With PBE, we obtain for InGaAs2 (P3m1) a volume of 26.7 Å³/atom.
Calculations on MnTaSe2Te2 (P-6m2) with rVV10 (remark: not the ground state) yield a volume of 24.4 Å³/atom.
Calculations on YSc2InN4 (P2/m) (+1.2% biaxial strain in the (001) plane) with r2SCAN yield a volume of 12.8 Å³/atom.
Calculations on Al3GaN4 (Pm-3m) (pressurized to 12 GPa) with PET-OMat-S (machine-learned potential) yield a volume of 8.4 Å³/atom.
With SevenNet-0 (machine-learned potential), we obtain for Sr2CaTi3O9 (Cmmm) a volume of 12.1 Å³/atom.
Calculations on AlGa3N2Sb2 (Cm) (pressurized to 1.5 GPa) with SevenNet-l3i5 (machine-learned potential) yield a volume of 17.1 Å³/atom.
With EAM (force field), we obtain for AlCu (Pm-3m) (pressurized to 6 GPa) a volume of 11.2 Å³/atom. In the lab, AlCu (C2/m) at ambient pressure shows a volume of 14.03 Å³/atom (diffraction).
With PBEsol, we obtain for Ti (Im-3m) a volume of 16.5 Å³/atom. In experiments on it, the volume is 17.68 Å³/atom (298 K, diffraction).
Calculations on SiCO4 (P2) (biaxial ε_∥ = -1.2%, (010) plane) with CHGNet 0.3.0 (machine-learned potential) yield a volume of 9.8 Å³/atom.
Calculations on As4SeS (Pc) (at 3 GPa) with r²SCAN+D3(BJ) yield a volume of 20.1 Å³/atom.
With optB88-vdW, we obtain for PdTeSe (P3m1) a volume of 23.5 Å³/atom.
Calculations on GeTi3O8 (C2/m) with MACE-MPA-0 (machine-learned potential) yield a volume of 10.4 Å³/atom.
Calculations on clinopyroxene MgGeO3 (C2/c) with SevenNet-0 (machine-learned potential) yield a volume of 11.3 Å³/atom. Measurements on MgGeO3 (C2/c) find a volume of 10.88 Å³/atom (293 K, diffraction).
With PET-OMAD-S (machine-learned potential), we obtain for ScGaN2 (P4/mmm) (biaxial ε_∥ = +0.5%, (100) plane) a volume of 10.5 Å³/atom.
Calculations on GeS (R3m) with RPBE (remark: doubtful: it relaxed to a cell whose proportions differ from the given one's by over 8%) yield a volume of 22.7 Å³/atom. When GeS (Pnma) is measured, the volume is 20.48 Å³/atom (diffraction).
With PBEsol, we obtain for Co2NiCu2Al5 (P4mm) (-1.5% biaxial strain in the (001) plane) a volume of 11.9 Å³/atom.
With PBEsol, we obtain for RuIr (P-6m2) (-1.2% biaxial strain in the (0001) plane) a volume of 13.5 Å³/atom.
Calculations on BaPbTi2O6 (Amm2) with PET-OMAD-S+D3(BJ) (machine-learned potential) yield a volume of 12.2 Å³/atom.
With CHGNet 0.3.0 (machine-learned potential), we obtain for Pd2NiB3 (Cmcm) a volume of 9.9 Å³/atom.
With PBEsol, we obtain for Pb2SiN2Cl2 (C2/m) (pressurized to 2 GPa) a volume of 19.1 Å³/atom.
Calculations on B20 NiSi (P213) with r2SCAN yield a volume of 11.1 Å³/atom. In the lab, NiSi (Pnma) shows a volume of 12.15 Å³/atom (diffraction).
With MACE-MPA-0 (machine-learned potential), we obtain for hexagonal WO3 (P6/mmm) (pressurized to 6 GPa) a volume of 15.2 Å³/atom. Measurements on WO3 (P6/mmm) at ambient pressure find a volume of 14.99 Å³/atom (diffraction).
With LDA, we obtain for Li2PtGa (F-43m) a volume of 13.1 Å³/atom. In experiments on it, the volume is 13.97 Å³/atom (diffraction).
With SevenNet-l3i5 (machine-learned potential), we obtain for NaCdO2 (R-3m) a volume of 13.4 Å³/atom.